Computed values

When TeSeO₄ (space group Ima2, No. 46) is calculated with DFT (PBEsol), the energy of formation is -1.0 eV/atom.
We ran DFT (PBEsol) on CaPb2SnTe3S (space group Pm) and found that its energy of formation is -0.7 eV/atom.
We ran DFT (PBEsol) on Cd₄Hg₂MgZnTe₈ (space group P1, No. 1) and found that its energy of formation is -0.4 eV/atom.
When yttrium disulfide (YS₂) (space group P2₁/c, No. 14) is calculated with DFT (PBEsol), the energy of formation is -1.9 eV/atom.
We ran DFT (r2SCAN) on CsRbAg₆Te₃S (space group Cm, No. 8) and found that its energy of formation is -0.5 eV/atom.
When beta′-Mg₉Si₅ is calculated with DFT-LDA (remark: doubtful: it includes the strain energy of another functional's geometry), the energy of formation is -0.1 eV/atom.
We ran r2SCAN+D3(BJ)-ATM+SOC on WPd₄Au (space group Pmmm, No. 47) (remark: doubtful: it includes the strain energy of another functional's geometry) and found that its energy of formation is -0.1 eV/atom.
We ran optB86b-vdW on Ag3AuSe2 (space group I4132) (remark: doubtful: it includes the strain energy of another functional's geometry) and found that its energy of formation is -0.1 eV/atom. Experimentally, it has a formation enthalpy of -77.17 kJ/mol, or -0.1333 eV/atom (powder, 298.15 K, EMF of solid-state galvanic cells).